We ran MACE-MPA-0 (machine-learned potential) on orthorhombic ordered Ba0.5Sr0.5Hf0.5Zr0.5O3 (Pmmm) (+0.75% [001]/[010] shear strain) (remark: doubtful: the cells may differ in a second way, such as a distortion that only some of them made, so their differences needn't come from the stated change) and found that its strain-induced change in total energy is -2.476 meV per atom and its τ_shear is 0.122 GPa.

We ran hybrid DFT (HSE06) on SnSi4C5 (R3m) (+3% biaxial strain in the (0001) plane) and found that its computed bandgap is 1.84 eV.

When Li7TaO6 (R3) is calculated with rev-vdW-DF2, the orientationally averaged effective hole mass (harmonic average) is 1.182 mₑ.

When hexagonal CSi (P-6m2) is calculated with non-SCC DFTB (tight binding) (remark: doubtful: the cell is unstable against strain in DFT), the bulk modulus B is 480 GPa. As measured, CSi (cubic, F-43m) has a bulk modulus of 210 GPa (polycrystal, 293 K).

We ran DFT (PBEsol) on Sr2TiTaO6 (P4/mmm) (+4.5% shear strain between [110] and [001]) and found that its DOS within ~0.2 eV of E_F is 0.200 states/eV per atom, its strain-induced change in total energy is 6.610 meV per atom and its τ_shear is 3.805 GPa.

When quartz-type GeO2 is calculated with DFT (LDA) (remark: without LO-TO splitting), the maximum zone-center phonon frequency (no LO-TO splitting) is 914 cm-1. In experiments on it, the highest zone-centre phonon is 960 cm⁻¹ (Raman).

We ran DFT (PBE) on tetragonal Co2Cu4NiPt (P4mm) and found that its DOS within ~0.2 eV of E_F is 0.747 states/eV per atom, its spin polarization near the Fermi level is -53.48 % and its maximum local spin moment is 1.726 Bohr magnetons.

When tetragonal AsIn3P2 (I-4m2) is calculated with DFT (PBE) (remark: doubtful: the gap is so narrow that the bands may be crossed or inverted), the computed minimum vertical band gap is 0.079 eV.

When tetragonal ordered Ba0.5Sr0.5HfO3 (P4/mmm) is calculated with PBE0, the computed bandgap is 5.96 eV.

We ran MACE-MPA-0 (machine-learned potential) on rhombohedral MgN2Sn (R3m) and found that its second-order elastic constant C44 is 46.56 GPa.

When hexagonal PW (P63mc) is calculated with RPBE, the formation energy from the elements is 0.15 eV per atom.

When cubic AgW (Pm-3m) (8 GPa) is calculated with DFT (PBE) (remark: without LO-TO splitting), the maximum zone-center phonon frequency (no LO-TO splitting) is 166 cm-1.

When Ir7Ni (C2/m) is calculated with PET-OMat-S (machine-learned potential), the minimum optical phonon frequency ω_min at the Γ point (imaginary modes negative) is 86.47 cm-1.

We ran DFT (PBEsol) on Y2TaNbO8 (C2) (-1.2% biaxial strain in the (010) plane) and found that its orientationally averaged effective hole mass (harmonic average) is 1.808 mₑ, its strain-induced change in total energy is 4.246 meV per atom and its avg. in-plane stress (+ = tension) is -4.486 GPa.

When hexagonal Ba (P63/mmc) is calculated with DFT (PBEsol), the DOS within ~0.2 eV of E_F is 1.679 states/eV per atom.

When trigonal AlGa2N3 (P3m1) (+3% uniaxial deformation along [11-20], cell otherwise fixed) is calculated with r2SCAN+D3(BJ), the orientationally averaged effective hole mass (harmonic average) is 0.489 mₑ, the strain-induced change in total energy is 11.69 meV per atom and the uniaxial tensile stress (negative in compression) is 11.38 GPa.

When TiGeN2O (Cm) is calculated with DFT (PBEsol), the CBM effective mass is 1.51 mₑ.

When trigonal AlInN3Sc (P3m1) is calculated with MACE-MPA-0 (machine-learned potential), the formation energy from the elements is -0.91 eV per atom.

We ran revPBE on CsCl-type AlRu and found that its average volume per atom is 13.8 A^3/atom. Experiment gives it a volume of 13.39 Å³/atom (diffraction).

We ran DFT (LDA) on trigonal C2Ge2PbSi3 (P3m1) and found that its formation energy from the elements is 0.20 eV per atom.

We ran HSE06@PBE on a two-dimensional structure of SSb2Te2 and found that its computed bandgap is 1.19 eV.

We ran DFT (PBE) on trigonal C4Ta5Ti3 (P3m1) (-1.5% axial strain in the [0001] direction) and found that its strain-induced change in total energy is 3.402 meV per atom and its uniaxial tensile stress (negative in compression) is -5.556 GPa.

We ran PET-OMat-S (machine-learned potential) on tetragonal Ag3Pd (I4/mmm) (+1.5% axial strain in the [001] direction) (remark: without LO-TO splitting) and found that its maximum zone-center phonon frequency (no LO-TO splitting) is 170 cm-1.

We ran r2SCAN+rVV10 on monoclinic Ge4Ni3Pt (Pm) and found that its formation energy from the elements is -0.33 eV per atom.

We ran DFT (PBE) on orthorhombic CuLaO4Y (Aem2) (biaxially strained by +2.4% in the (010) plane) and found that its average volume per atom is 13.7 A^3/atom.

When Ba3HfSn2O9 (P4/mmm) is calculated with mBJ, the orientationally averaged effective hole mass (harmonic average) is 1.892 mₑ.

We ran DFT (PBE) on orthorhombic BeCd3SeTe4Zn (C222) and found that its computed minimum vertical band gap is 0.869 eV.

We ran optB88-vdW on Hg-1223 (Ba2Ca2Cu3HgO8) (+2.4% uniaxial deformation along [100], cell otherwise fixed) (remark: doubtful) and found that its DOS within ~0.4 eV of E_F is 0.152 states/eV per atom.

We ran GFN1-xTB (tight binding) on monoclinic Bi8InLiTe14 (P2/m) (-1.5% axial strain in the [010] direction) and found that its average volume per atom is 28.8 A^3/atom.

When trigonal Te is calculated with DFT (PBE), the G_H is 14.66 GPa, the Hill-averaged Young's modulus is 35.58 GPa, the second-order elastic constant C11 is 28.79 GPa, the second-order elastic constant C12 is 6.94 GPa and the second-order elastic constant C13 is 19.63 GPa. As measured, it has a shear modulus of 16 GPa (trigonal), a Young's modulus of 41.2 GPa (291 K), a C11 of 32.57 GPa (trigonal, single crystal, 298 K), a C12 of 8.45 GPa (single crystal) and a C13 of 24.9 GPa (trigonal, single crystal, 298 K).

When hexagonal CuLiNa2Se2 (P-6m2) (biaxially strained by +0.5% in the (0001) plane) is calculated with DFT (PBEsol), the a-axis lattice constant is 4.176 Å, the length of lattice vector c is 7.858 Å, the crystal density is 3.839 g/cm^3, the mean nearest-neighbor separation is 2.640 Å, the distance from sodium to the closest atom in its first coordination shell is 3.099 Å and the distance from sodium to the furthest atom in its first coordination sphere is 3.122 Å.

When W2MoReS8 (P3m1) is calculated with PBE+D3(BJ), the DOS within ~0.4 eV of E_F is 0.249 states/eV per atom.